DFT results

HSE run on wurtz-kesterite SnZnLi2S4 finished: computed min. direct gap = 3.37 eV, computed band gap with SOC = 3.35 eV [expt.: band gap = 2.87 eV (powder, diffuse reflectance)]
r2SCAN+rVV10 run on Cd2ZnSe2S in Cmc21 finished: cell volume per atom = 25 Å³ per atom